Computed values

As measured, Pt2Si (I4/mmm) has a = 3.933, c = 5.91 Å. When tetragonal Pt2Si is calculated with r2SCAN-L, the cell length a is 3.965 Å and the unit cell dimension c is 6.019 Å.